Computed values

| Compound | Symmetry | Theory | Remark | Result | lab value |
|---|---|---|---|---|---|
| orthorhombic perovskite thulium orthoferrite | - | HSEsol | - | formation enthalpy -2.88 eV/atom | - |
| body-centered cubic vanadium | - | r2SCAN+rVV10 | - | unit cell dimension a 2.975 Å | a = 3.024 Å (bcc) |
| FeRh2Sn | I4/mmm | OFR2 | - | net spin moment 0.99 μB per atom | saturation moment per atom = 0.925 μB (tetragonally distorted Heusler, 4.2 K) |
| Ag2I3O11V | Pbca | r2SCAN | - | formation enthalpy -0.74 eV/atom | - |
| IrNb3 | Pm-3n | B3LYP | - | Debye characteristic temperature 403 K | Debye temperature = 377 K (A15) |
| Ba4O10Ru3 | Cmce | r2SCANh | - | formation enthalpy -2.17 eV/atom | - |
| scheelite-type BaMoO4 | I41/a | r2SCAN | - | formation enthalpy -2.77 eV/atom | formation enthalpy = -372.4 kcal/mol (298 K) |
| farringtonite (magnesium phosphate) | - | PBE | - | theoretical minimum direct energy gap 5.13 eV | - |
| sulvanite copper niobium selenide | P-43m | BEEF-vdW | - | unit cell dimension a 5.772 Å | a = 5.638 Å (X-ray diffraction) |
| Fe2(SeO3)3 | P63/m | HSE06+D3 | D3 may have made this false | cell volume per atom 13.9 A^3/atom | volume = 14.04 Å³/atom (293 K, diffraction) |
| rock-salt indium monotelluride | - | PET-OMat, harmonic, on a structure that the potential relaxed and DFT didn't | without LO-TO splitting | ω_max(Γ) 68 cm-1 | - |
| L12 NbRh3 | - | revTPSS | - | formation enthalpy -0.54 eV/atom | - |